Computed values

Calculations on gallium telluride (Ga<sub>2</sub>Te<sub>5</sub>) in Cmc2<sub>1</sub> (+1.6% strain along the [100] axis, no transverse cell relaxation) with N12 yield a theoretical bandgap of 0.75 eV. When Ga2Te5 (I4/m) is measured, the smallest direct gap is 1.36 eV (film, optical absorption corrected for scattering).
With vdW-DF-C09, we obtain for Ba<sub>4</sub>O<sub>8</sub>SbY in Cmmm (remark: doubtful: it includes the strain energy of another functional's geometry) a ΔH<sub>f</sub> of -2.94 eV per atom.
With DFT-r2SCAN, we obtain for C<sub>4</sub>Ga<sub>4</sub>Si in P6<sub>3</sub>mc (+1.5% (0001) biaxial strain, out-of-plane dimension fixed) (remark: doubtful: two programs disagree under PBEsol) an E<sub>strain</sub> of 7.728 meV atom⁻¹.
With rVV10, we obtain for manganese gallium selenide (Mn<sub>2</sub>Ga<sub>2</sub>Se<sub>5</sub>) in P-3m1 (remark: not the ground state) a ΔH<sub>f</sub> of -0.44 eV per atom.
With DFT-r2SCAN, we obtain for Mo<sub>3</sub>Se<sub>3</sub>Te<sub>5</sub>V in P3m1 a total magnetic moment per atom of 0.08 μ_B/atom.
Calculations on BaBiCaO<sub>6</sub>Sn in F-43m (external pressure of 9 GPa) with DFT (LDA) yield an average volume per atom of 13.6 Å3/atom.
Calculations on Zn2ScPN4 in I-4 with MACE-MPA-0 (machine-learned potential) yield a ΔH<sub>f</sub> of -0.74 eV per atom.
With DFT-HSE06, we obtain for EuCa<sub>6</sub> intermetallic in R-3 a theoretical bandgap of 0.00 eV.
Calculations on molybdenum niobium arsenide (MoNbAs<sub>3</sub>) in C2/m (under biaxial strain of -1.6% in the (100) plane) with PET-OMAD-S (machine-learned potential) yield an average volume per atom of 17.4 Å3/atom.
Calculations on C<sub>8</sub>MoSi<sub>4</sub>Ti<sub>3</sub> in R3m (external pressure of 6 GPa) with DFT-r2SCAN yield a density of electronic states g(E) within roughly 0.4 eV on either side of the Fermi level of 0.213 states/eV per atom.
Calculations on Fe<sub>6</sub>Ge<sub>4</sub>HfSi<sub>2</sub> in P6/mmm with HSE12s yield a total magnetic moment per atom of 0.00 μ_B/atom.
With rev-vdW-DF2, we obtain for magnesium manganese chloride (Mg<sub>2</sub>MnCl<sub>6</sub>) in C2/m (AFM, alternating (010) planes) a total magnetic moment per atom of 0.00 μ_B/atom.
With PET-OMat-S (machine-learned potential), we obtain for ScPdGa intermetallic in P-62m (remark: without LO-TO splitting) a highest-frequency Γ mode without LO–TO splitting of 232 cm⁻¹.
Calculations on WTi<sub>2</sub> intermetallic in P-1 with DFT-PBEsol yield an average volume per atom of 15.9 Å3/atom.
With DFT-PBEsol, we obtain for ordered Sr<sub>0.5</sub>Ca<sub>0.5</sub>Mg<sub>2</sub>Cu<sub>2</sub> in P-1 a density of electronic states g(E) within roughly 0.2 eV on either side of the Fermi level of 0.482 states/eV per atom.
With PET-OMat-S (machine-learned potential), we obtain for TaAu<sub>5</sub> intermetallic in P4/mmm a G<sub>VRH</sub> of 21.07 GPa, a polycrystalline Young's modulus (Hill) of 60.25 GPa, a C<sub>11</sub> of 180.3 GPa, a C<sub>12</sub> of 121.5 GPa, a C<sub>13</sub> of 129.7 GPa and a C<sub>33</sub> of 162.7 GPa.